Computed values

1. β-silicon nitride, initial structure: P63/m: PET-OMAD-S (machine-learned potential) formation energy per atom -1.25 eV/atom [observed: formation enthalpy -828 kJ/mol (powder, 298.15 K, fluorine combustion calorimetry)]